{"formula": "TiTaSi", "sg": "P4/nmm, #129", "xc": "r2SCAN meta-GGA", "ΔE_f [eV/atom]": -0.55}
{"formula": "wolframite-type nickel molybdate", "sg": "P2/c, #13", "case": "uud state", "xc": "DFT-LDA", "largest local spin magnetic moment μ_spin [μB]": 1.189, "energy relative to the FM-initialized state [meV per Ni atom]": -56.73, "experiment": "NiMoO4 (C2/m): ordered moment = 1.45 μB (for Ni, 1.5 K, neutron powder diffraction)"}